At the DFT (r2SCAN) level, CuY3N (space group Pm-3m) shows a cell volume per atom of 21 Å^3/atom. According to SevenNet-l3i5 (machine-learned potential), Pb3SeTe2 (space group Immm) ((001) biaxial strain, ε = +2%) has a cell volume per atom of 34 Å^3/atom. According to Stillinger-Weber (force field), CdHg2Se3 (space group Cmc21) has a cell volume per atom of 28 Å^3/atom. At the PET-OMAD-S (machine-learned potential) level, Nb2WB6 (space group R-3m) shows a cell volume per atom of 9 Å^3/atom. At the rev-vdW-DF2 level, HgB2C8As8 (space group P-3m1) shows a cell volume per atom of 26 Å^3/atom. According to DFT (r2SCAN), ZnC4H4Se3S (space group P1) has a cell volume per atom of 18 Å^3/atom. According to DFT-PBEsol, BaCaNi2Ru2Ge4 (space group C222) has a cell volume per atom of 18 Å^3/atom. At the MACE-MPA-0 (machine-learned potential) level, monoclinic Ba2BiTaO6 shows a cell volume per atom of 16 Å^3/atom. According to WC, YNiAs (space group P63/mmc) has a cell volume per atom of 18 Å^3/atom. At the DFT-PBEsol level, MgLi2SnTe4 (space group I-4) (at 1 GPa) shows a cell volume per atom of 31 Å^3/atom. At the BEEF-vdW level, VPSe (space group Immm) shows a cell volume per atom of 16 Å^3/atom. At the vdW-DF-C09 level, LaRu2GeP (space group I4mm) shows a cell volume per atom of 18 Å^3/atom. According to PET-OMat-S (machine-learned potential), Te (space group P3121) (+1% uniaxial strain along [0001]) has a cell volume per atom of 35 Å^3/atom. When unstrained Te (P3121) is measured, the volume is 33.94 Å³/atom (diffraction). At the hybrid DFT (HSE06) level, ZrTiV4Mo6 (space group C2/m) shows a cell volume per atom of 15 Å^3/atom. At the hybrid DFT (HSE06) level, YZrAl (space group P4/nmm) shows a cell volume per atom of 25 Å^3/atom. According to DFT-PBEsol, Rh3Sn (space group I4/mmm) ((100) biaxial strain, ε = -2%) has a cell volume per atom of 15 Å^3/atom.